Calculated properties

[r2SCAN] Sr4CaTe5 (space group No. 139), (110) face, film thickness 13.1 Å: calculated Eg (direct) = 2.267 eV
[r2SCAN+rVV10] CaY2Se4 (space group No. 74): calculated Eg (direct) = 1.407 eV
[LAK] AgTeI (space group C2/m): calculated Eg (direct) = 0.765 eV
[HISS] ScCuOS (space group P4/nmm), (100) surface, 14.4 Å film (remark: doubtful: the cells may differ in a second way, such as a distortion that only some of them made, so their differences needn't come from the stated change): calculated Eg (direct) = 3.089 eV
[HISS] CaOCl (space group No. 12), 2D sheet, 3 layers thick: calculated Eg (direct) = 6.497 eV, mh* (harmonic average over directions) = 1.612 m_0
[HSE06+D3] antimony(III) sulfide (Sb2S3) (space group No. 2): calculated Eg (direct) = 2.910 eV, mh* (harmonic average over directions) = 1.558 m_0 [measured: Sb2S3 (Pnma): smallest direct gap = 1.72 eV (single crystal, optical absorption)]
[HISS] KCO2H (space group No. 63), (100) face, film thickness 11.7 Å: calculated Eg (direct) = 7.026 eV
[N12-SX] Mo2S3Te (space group P2/m), sheet, 1 layer: calculated Eg (direct) = 2.086 eV
[HSE06] scheelite-type scandium orthovanadate (space group No. 88), (001) face, film thickness 13.2 Å: calculated Eg (direct) = 4.097 eV [measured: bulk ScVO4 (I41/amd): optical gap = 3.49 eV (77 K, lowest band of the luminescence excitation spectrum)]
[r2SCAN+D3(BJ)] HfSn2PtSe8 (space group No. 8), 2D sheet, 2 layers thick: calculated Eg (direct) = 1.207 eV
[HSE06] Cd2ZnSeTe2 (space group No. 36), (100) face, film thickness 19.8 Å: calculated Eg (direct) = 2.046 eV
[sX-LDA] PtSe (space group P42/m): calculated Eg (direct) = 0.968 eV
[LDA] lead metastannate (PbSnO3) (space group No. 148): calculated Eg (direct) = 3.225 eV [measured: PbSnO3 (Fd-3m): band gap = 2.8 eV (powder, UV-vis diffuse reflectance)]
[HSE06] thallium hexafluorogermanate (Tl2GeF6) (space group No. 164), (11-20) face, film thickness 8.7 Å: calculated Eg (direct) = 5.896 eV
[r2SCAN+D3(BJ)] delafossite copper(I) aluminate (space group No. 166), (11-20) face, film thickness 10.0 Å: calculated Eg (direct) = 1.955 eV
[HSE06] In2Ga3P4As (space group Cm), (010) surface, 4.0 Å film: calculated Eg (direct) = 2.615 eV
[MS-B86bl] Pb4SnSSe4 (space group No. 87), (100) face, film thickness 9.5 Å: calculated Eg (direct) = 1.006 eV
[r2SCAN] In3Al2N2P3 (space group No. 160), (11-20) face, film thickness 3.8 Å: calculated Eg (direct) = 2.113 eV
[HSE12] potassium tribromide (KBr3) (space group No. 2), (010) face, film thickness 12.3 Å: calculated Eg (direct) = 2.022 eV
[HSE03+SOC] GeTe (space group P3m1), sheet, 1 layer: calculated Eg (direct) = 2.355 eV
[HSE06] K2HgSnSe4 (space group I-42m), (100) surface, 12.0 Å film: calculated Eg (direct) = 2.617 eV
[HSE06+D3] ZrTeS4 (space group No. 10), 2D sheet, 2 layers thick: calculated Eg (direct) = 1.741 eV
[revTPSS] SrBe2N2 (space group No. 140), (100) face, film thickness 11.2 Å: calculated Eg (direct) = 1.819 eV
[MVS] Sr2HfTe4 (space group No. 55), (100) face, film thickness 8.2 Å: calculated Eg (direct) = 1.634 eV
[HSEsol] MgCd2Cl6 (space group No. 12), 2D sheet, 2 layers thick: calculated Eg (direct) = 5.305 eV
[r2SCAN+D4] K2Li3Br5 (space group No. 12), (010) face, film thickness 6.3 Å: calculated Eg (direct) = 4.657 eV
[HISS+SOC] perovskite strontium hafnium sulfide (space group No. 62), (100) face, film thickness 7.0 Å: calculated Eg (direct) = 3.347 eV
[HSE06] Ba2SrB2O6 (space group No. 12): calculated Eg (direct) = 5.301 eV
[LDA] β-silver aluminum oxide, (100) face, film thickness 13.4 Å: calculated Eg (direct) = 1.030 eV
[HSE06] Rb2TeSe2 (space group No. 36): calculated Eg (direct) = 1.594 eV
[r2SCAN] GaAl4P2As3 (space group No. 160), (11-20) face, film thickness 7.9 Å: calculated Eg (direct) = 1.758 eV
[HSE12] RbBa2TaO5 (space group No. 71): calculated Eg (direct) = 5.295 eV